Measurements on unstrained GeO4Zr (I41/a) find a highest zone-centre phonon of 802 cm⁻¹ (powder, Raman spectroscopy). With r2SCAN, we obtain for GeO₄Zr [I4₁/a] ((100) in-plane biaxial strain of +1.6%, no out-of-plane cell relaxation) (remark: without LO-TO splitting) an ω_max(Γ) of 767 cm-1.
Calculations on As₂Se₃ [C2/m] (uniaxially strained by -1% along [010]) with rVV10 (remark: without LO-TO splitting) yield an ω_max(Γ) of 229 cm-1.
With MACE-MPA-0 (machine-learned potential), we obtain for ordered Mg₀.₂₅Cd₀.₅Zn₀.₂₅Te [R3m] (remark: without LO-TO splitting) an ω_max(Γ) of 245 cm-1.
Measurements on KNbO3 (R3m) find a highest zone-centre phonon of 600 cm⁻¹ (A1(TO) frequency). Calculations on rhombohedral KNbO₃ with r2SCAN (remark: without LO-TO splitting) yield an ω_max(Γ) of 592 cm-1.
Calculations on BaO₇Te₂Zn [Ama2] ((001) in-plane biaxial strain of -3%, no out-of-plane cell relaxation) with PBEsol (remark: without LO-TO splitting) yield an ω_max(Γ) of 796 cm-1.
With rVV10, we obtain for B₂Ga [P6/mmm] (fixed AlB₂ cell) (remark: without LO-TO splitting) an ω_max(Γ) of 939 cm-1.
With rVV10, we obtain for orthorhombic CuTe ((001) biaxial strain, ε = +1.5%) (remark: without LO-TO splitting) an ω_max(Γ) of 184 cm-1.
With PBEsol, we obtain for CHf₃N₂ [P3̄m1] (remark: without LO-TO splitting) an ω_max(Γ) of 611 cm-1.